According to N12, a Na2TiTeO6(11-20) slab (R-3) (8.1 Å slab) has a calculated lowest direct band-gap energy E_dir of 1.899 eV. According to HSE06+D3, BiSBr (P2_1/m) has a calculated lowest direct band-gap energy E_dir of 2.617 eV. In the lab, BiSBr (Pnma) shows a smallest direct gap of 1.97 eV (nanostructure, diffuse reflectance). At the evGW0@r2SCAN level, a sheet of Zr3TiS8 (R-3m) (1 layer) shows a calculated lowest direct band-gap energy E_dir of 2.523 eV. At the HSE06 level, InGa3AlSb5 (Cm) shows a calculated lowest direct band-gap energy E_dir of 0.796 eV. At the HISS level, K3NbO2S2 (Fmm2) shows a calculated lowest direct band-gap energy E_dir of 4.960 eV and a directional harmonic mean hole mass ⟨1/mh*⟩⁻¹ of 1.993 m_e. According to HSE06+D3, ordered ZrSe1.5Te0.5 (Cm) has a calculated lowest direct band-gap energy E_dir of 0.527 eV. According to HSEsol, a Ba2GeO4(001) slab (I4/mmm) (6.5 Å slab) has a calculated lowest direct band-gap energy E_dir of 3.322 eV. According to vdW-DF3-opt1, SrCa5S6 (C2/m) has a calculated lowest direct band-gap energy E_dir of 2.895 eV. At the HSEsol level, a sheet of ZrPtSe4 (C2/m) (2 layers) shows a calculated lowest direct band-gap energy E_dir of 1.128 eV. At the PBEsol level, the (001) surface of α-cristobalite BeF2 (P41212) (5.0 Å film) shows a calculated lowest direct band-gap energy E_dir of 7.146 eV. At the r2SCAN+rVV10 level, a CdSnZn2Te4(100) slab (I-4) (9.8 Å slab) shows a calculated lowest direct band-gap energy E_dir of 0.997 eV. At the HSEsol level, an InAsO4(110) slab (I4_1/amd) (9.7 Å slab) shows a calculated lowest direct band-gap energy E_dir of 3.556 eV. According to HISS, an ordered CdS0.4Se0.4Te0.2(010) slab (Cm) (4.3 Å slab) has a calculated lowest direct band-gap energy E_dir of 3.228 eV. According to GW (G0W0 from r2SCAN), Rh2O3(II)-type Ga2O3 has a calculated lowest direct band-gap energy E_dir of 4.762 eV. As measured, Ga2O3 (β, C2/m) has a smallest direct gap of 4.9 eV (ARPES). According to HSE06, the (010) surface of BeHgZnTe3 (Imm2) (8.5 Å film) has a calculated lowest direct band-gap energy E_dir of 1.983 eV. At the HSE06 level, a Pb4CdTe5(100) slab (C2/m) (7.7 Å slab) shows a calculated lowest direct band-gap energy E_dir of 1.046 eV. At the PBEsol level, a MgNiO3(001) slab (Pnma) (4.9 Å slab) shows a calculated lowest direct band-gap energy E_dir of 0.337 eV. According to HSEsol, the (100) surface of Fr4RbBr5 (Immm) (7.7 Å film) has a calculated lowest direct band-gap energy E_dir of 4.271 eV. According to HISS+SOC, a KIrS2(11-20) slab (R3m) (16.6 Å slab) has a calculated lowest direct band-gap energy E_dir of 1.881 eV. At the BEEF-vdW level, an In2NAs(110) slab (Pmc2_1) (16.9 Å slab) shows a calculated lowest direct band-gap energy E_dir of 0.318 eV. At the rVV10 level, a 2D slab of TlHCl2 (P2_1/m) (1-layer) shows a calculated lowest direct band-gap energy E_dir of 3.295 eV. According to PBEsol, a Pb4SnSSe4(100) slab (I4/m) (19.1 Å slab) has a calculated lowest direct band-gap energy E_dir of 0.471 eV. At the HSE06+D3 level, a 2D slab of AsS2 (C2) (1-layer) shows a calculated lowest direct band-gap energy E_dir of 3.539 eV and a directional harmonic mean hole mass ⟨1/mh*⟩⁻¹ of 0.621 m_e. According to HSE06, a Cu2GeS2Se(010) slab (Imm2) (16.8 Å slab) has a calculated lowest direct band-gap energy E_dir of 0.795 eV. According to HSE06, a trigonal Li2ZrF6(10-10) slab (12.9 Å slab) has a calculated lowest direct band-gap energy E_dir of 9.064 eV. At the GW (G0W0 from r2SCAN) level, the (11-20) surface of Ca2AsI (R-3m) (6.5 Å film) shows a calculated lowest direct band-gap energy E_dir of 2.350 eV. At the HISS level, a zincblende ZnPo(110) slab (11.1 Å slab) shows a calculated lowest direct band-gap energy E_dir of 1.643 eV. At the HSE06 level, an ordered Mg0.5Cd0.5S(010) slab (Pmc2_1) (21.1 Å slab) shows a calculated lowest direct band-gap energy E_dir of 3.243 eV. According to r2SCAN+D3(BJ)-ATM, a RbSbO2(001) slab (C2/c) (4.7 Å slab) has a calculated lowest direct band-gap energy E_dir of 2.730 eV. At the HSE06 level, an ordered In0.5GaAl0.5S3(001) slab (C2/c) (9.3 Å slab) shows a calculated lowest direct band-gap energy E_dir of 2.650 eV. At the HSE06 level, the (11-20) surface of Na2Li2SrP2 (R-3m) (4.4 Å film) shows a calculated lowest direct band-gap energy E_dir of 1.147 eV. According to r2SCAN, an ordered AlP0.8As0.2(010) slab (Cm) (7.8 Å slab) has a calculated lowest direct band-gap energy E_dir of 1.824 eV.